DFT results

Crystal & Symmetry & System & Method & Remark & Result & experiment \\
\hline
TiOsIn2 & F-43m & - & HSE06 & - & calculated E$_{g}$^dir 0.155 eV & - \\
MgPd$_{5}$ & No. 65 & (001) biaxial strain, ε = +2.4% & EAM (force field) & - & frequency of the lowest Γ-point optical mode (negative values denote imaginary frequencies) 82.82 cm^-1 & - \\
Zr$_{5}$VN$_{6}$ & No. 164 & - & HISS & not the ground state; doubtful & calculated bandgap energy 0.00 eV & - \\
Rh$_{2}$IrSb & No. 139 & - & r2SCAN & - & atomic volume 15.3 Å³ per atom & - \\
Li4Br2IClF4 & Amm2 & - & PBEsol & - & effective mass of electrons 1.83 mₑ & - \\
Cs$_{3}$NaMoWO$_{8}$ & No. 156 & (0001) biaxial strain, ε = -0.5% & PET-MAD-S 1.6 (machine-learned potential) & - & energy relative to the unstrained structure 0.215 meV atom⁻¹; mean in-plane stress σ$_{∥}$ (positive = tensile) -0.338 GPa & - \\
YMoC$_{2}$ & No. 194 & - & PET-MAD-S 1.6 (machine-learned potential) & without LO-TO splitting & highest-frequency Γ mode without LO–TO splitting 604 cm^-1 & - \\
ScAg$_{2}$Sb & No. 123 & - & HSE06 & - & calculated bandgap energy 0.00 eV & - \\
lithium gallium disulfide & No. 122 & - & PET-OMat-S+D3(BJ) (machine-learned potential) & - & atomic volume 19.5 Å³ per atom & LiGaS2 (Pna21): volume 19.90 Å³/atom (diffraction) \\
Y$_{2}$Pd$_{2}$PBiO$_{2}$ & No. 99 & - & r2SCAN & - & theoretical density 7.413 g cm⁻³; average nearest-neighbour interatomic distance 2.354 Å; unit-cell edge length a 3.939 Å; c 9.564 Å; avg. NN distance at the Y site (4 neighbors) 2.243 Å & - \\
Cr$_{3}$ReFe$_{2}$Al$_{2}$ & No. 69 & - & PBEsol & doubtful & DOS within ~0.4 eV of E$_{F}$ 0.975 states/eV per atom & - \\
NbRh3Al2 & P4/mmm & - & r2SCAN & - & ΔH$_{f}$ -0.96 eV/atom & - \\
Mo$_{4}$RuAlN$_{2}$ & No. 187 & - & PET-MAD-S 1.6 (machine-learned potential) & - & bulk modulus B 234 GPa & - \\
HfRuRhGa & No. 216 & +4.5% (001) biaxial strain, out-of-plane dimension fixed & SCAN & - & DOS within ~0.2 eV of E$_{F}$ 0.123 states/eV per atom; energy relative to the unstrained structure 87.74 meV atom⁻¹; mean in-plane stress σ$_{∥}$ (positive = tensile) 19.05 GPa & - \\
Ba3SrNb2O9 & P-3m1 & +3% uniaxial strain along [11-20], other dimensions held & PBEsol & - & energy relative to the unstrained structure 7.990 meV atom⁻¹; axial stress under uniaxial loading (tensile positive) 5.333 GPa & - \\
HfCo3Al2 & P4/mmm & - & r2SCAN & - & theoretical density 8.977 g cm⁻³; average nearest-neighbour interatomic distance 2.506 Å; unit-cell edge length a 2.858 Å; c 9.265 Å; avg. NN distance at the Hf site (14 neighbors) 2.817 Å & - \\
delafossite PdCoO$_{2}$ & No. 166 & - & LDA & - & atomic volume 9.8 Å³ per atom & - \\
Cd$_{4}$ZnS$_{4}$Se & No. 160 & - & PBEsol & - & ΔH$_{f}$ -0.65 eV/atom & - \\
Ba$_{2}$ScAuO$_{6}$ & No. 225 & - & PBEsol & - & directionally averaged hole effective mass (harmonic mean) 2.726 mₑ; Hill-averaged shear modulus G$_{H}$ 87.56 GPa; VRH-averaged elastic modulus E 220.3 GPa; second-order elastic constant C$_{11}$ 278.8 GPa; second-order elastic constant C$_{12}$ 88.02 GPa & - \\
TiCuAl$_{2}$ & No. 225 & - & PET-OMat-S (machine-learned potential) & without LO-TO splitting & highest-frequency Γ mode without LO–TO splitting 327 cm^-1 & - \\
Cd$_{3}$HgSTe$_{3}$ & No. 156 & - & r2SCAN & - & ΔH$_{f}$ -0.50 eV/atom & - \\
Si$_{3}$GeS$_{6}$Se$_{2}$ & No. 1 & - & PET-MAD-S 1.6+D3(BJ) (machine-learned potential) & - & ΔH$_{f}$ -0.65 eV/atom & - \\
Si$_{3}$Ge$_{7}$ & No. 160 & - & r²SCAN+SOC & - & calculated bandgap energy 0.50 eV & - \\
LuYTa$_{2}$O$_{8}$ & No. 3 & - & r²SCAN+rVV10 & - & atomic volume 11.9 Å³ per atom & - \\
Ti$_{3}$W$_{5}$ & No. 119 & - & PET-OMAD-S (machine-learned potential) & without LO-TO splitting & highest-frequency Γ mode without LO–TO splitting 290 cm^-1 & - \\
LuSeF & P4/nmm & - & SCAN0 & - & calculated bandgap energy 2.93 eV & - \\
Ga$_{5}$In$_{3}$Sb$_{8}$ & No. 156 & - & r²SCAN+rVV10 & - & atomic volume 30.8 Å³ per atom & - \\
TaP & I41md & -2.4% uniaxial strain along [110] & PBEsol & - & energy relative to the unstrained structure 12.24 meV atom⁻¹; axial stress under uniaxial loading (tensile positive) -10.57 GPa & - \\
Mg$_{2}$Cd$_{2}$STe$_{3}$ & No. 8 & - & r2SCAN & - & frequency of the lowest Γ-point optical mode (negative values denote imaginary frequencies) 34.15 cm^-1; mean high-frequency relative permittivity 5.768; long-wavelength refractive index n$_{∞}$ averaged over polarisation directions 2.402 & - \\
post-perovskite MgGeO3 & Cmcm & - & MACE-MPA-0+D3(BJ) (machine-learned potential) & - & maximum phonon frequency at Γ (simulation cell) 718.9 cm^-1 & - \\
Al$_{3}$Ga$_{2}$P$_{3}$Se$_{3}$ & No. 25 & - & PBEsol & - & effective mass of electrons 0.39 mₑ & - \\
MgAgCl$_{3}$ & No. 162 & (11$\bar{2}$0) biaxial strain, ε = +2.4% & PBEsol & without LO-TO splitting & highest-frequency Γ mode without LO–TO splitting 301 cm^-1 & - \\